DFT results

Crystal	Symmetry	Functional	Remark	Result	experiment
tetragonal Ir$_4$PtGa$_5$	P4/mmm	DFT-r2SCAN	-	plasma energy ħω_p 5.74 eV; √⟨v_F²⟩ 9.17 ×10⁵ m/s; electrical resistivity times electron MFP 14.4 ×10⁻¹⁶ Ω m²; minimum plasma energy ħω_p 5.40 eV; largest intraband plasma frequency 6.38 eV; product of resistivity and electron mean free path along the most favourable axis 11.5 ×10⁻¹⁶ Ω m²	-
orthorhombic TaVB$_3$	Cmcm	DFT-r2SCAN	-	N(E$_F$) including spin-orbit coupling 0.35 per eV per atom; cohesive energy with SOC 6.95 eV per atom	-
trigonal ZrVI$_6$	P$\bar{3}$1m	r²SCAN+U+rVV10 shifted to the HSE06 gap	-	ordinary index n$_o$ at 589 nm (E ⊥ c) 2.50; n (E ∥ c, λ = 589 nm) 3.46	-
tetragonal NpOS	P4/nmm	DFT-r2SCAN	-	modulus of rigidity 70.5 GPa; tensile modulus 181 GPa; transverse contraction ratio 0.28; mass density 9.65 g/cm³; B 137 GPa; universal anisotropy factor A$_U$ 0.11	density 9.71 g/cm³ (tetragonal)
orthorhombic CuMnSnSe$_4$	Imma	DFT-r2SCAN	-	formation enthalpy -0.5 eV per atom	-
YTaO4	Cmc21	DFT-r2SCAN	-	V/N 13 Å3/atom	YTaO4 (P2/c): volume 12.25 Å³/atom (diffraction)
monoclinic Zn$_3$TeS$_2$	Cc	DFT-r2SCAN	-	effective hole mass along a direction tilted 7° from the normal to the a–b plane 0.27 m_e; effective mass of holes at 7° to the a-axis 1.9 m_e; hole effective mass along the b axis 2.3 m_e	-
CaMg(SO4)2	P-3m1	DFT-HSE06	-	calculated E$_g$ (direct) 7.81 eV; calculated energy gap including spin-orbit interaction 7.81 eV	-
Nb8V2Mo	C2/m	DFT-r2SCAN	-	magnetic moment 0.0 μB per atom	-
TmFeO3	Pnma	r²SCAN+U	4f moments left out	volume scaling exponent of the magnetic moment 0.13; B 198 GPa	-
monoclinic Sr$_6$P$_2$ON	C2/m	r²SCAN+rVV10	-	average partial charge on strontium by Bader partitioning 1.33 e; average partial charge on phosphorus by Bader partitioning -2.20 e; average partial charge on oxygen by Bader partitioning -1.55 e; average partial charge on nitrogen by Bader partitioning -2.01 e	-
triclinic C$_{22}$H$_{14}$N$_2$	P$\bar{1}$	r²SCAN with spin–orbit coupling	-	spin splitting of the valence band 0.00 meV; valence-band spin-splitting constant 0.00 eV Å; conduction-band spin splitting Δ$_c$ 0.00 meV; linear spin-splitting coefficient of the conduction band 0.00 eV Å	-
rhombohedral Rb$_2$HgGeBr$_6$	R$\bar{3}$	r²SCAN+rVV10	-	formation enthalpy -1.1 eV per atom	-
Y4BiS2	Cmcm	r²SCAN+rVV10	-	real part of the dielectric constant at a wavelength of 633 nm -0.84; Im(ε) at 633 nm 11	-
trigonal Ba$_3$Sc$_2$HfO$_9$	P$\bar{3}$m1	DFT-r2SCAN	-	ρλ product along the least favorable axis 47.4 ×10⁻¹⁶ Ω m²; spin polarization of the current -100 %	-
tetragonal Nb$_2$AuSn	I4/mmm	DFT-r2SCAN	-	400–700 nm absorption cross section per volume of a sphere in water in the small-particle limit 13 μm²/μm³; 700–1350 nm absorption cross section per volume of a sphere in water in the small-particle limit 4.9 μm²/μm³	-
V2RhPd3	Pmm2	DFT-r2SCAN	-	average partial charge on vanadium by Bader partitioning 1.17 e; average partial charge on rhodium by Bader partitioning -0.63 e; average partial charge on palladium by Bader partitioning -0.57 e	-
EuAu3	Cmcm	DFT-r2SCAN	-	Eu-site μ$_{spin}$ magnitude (incl. SOC) 6.70 Bohr magnetons	-
MgIrZnSi	P63mc	DFT-r2SCAN	-	reflectance at 450 nm 50 %; reflectance at 550 nm 45 %; reflectance at 633 nm 46 %; reflectance at 650 nm 45 %	-
triclinic C$_{12}$H$_{14}$N$_2$O$_2$	P$\bar{1}$	DFT-r2SCAN	-	r²SCAN energy gap without spin-orbit interaction 2.22 eV	-
orthorhombic Ag$_2$SnTeSe$_2$	Cmc2$_1$	r²SCAN+rVV10	-	Ag 4d orbital occupancy per atom 9.8; centroid of the occupied Ag 4d PDOS (E$_{VBM}$ = 0) -3.57 eV; Sn 5s orbital occupancy per atom 1.3; centroid of the occupied Sn 5s PDOS (E$_{VBM}$ = 0) -8.37 eV; Sn 5p orbital occupancy per atom 2.1; Te 5s orbital occupancy per atom 1.8	-
tetragonal Ba$_5$MgAg$_4$	P4/mmm	DFT-r2SCAN	-	DOS(E$_F$) 0.92 per eV per atom	-
MgNiRuSn	F-43m	DFT-HSE06	-	calculated band gap E$_g$ 0.0 eV	-
tetragonal Sc$_2$ZrZnN	P4/mmm	DFT-r2SCAN	-	λ at the reflectance dip 660 nm; reflectance at the dip minimum 44 %	-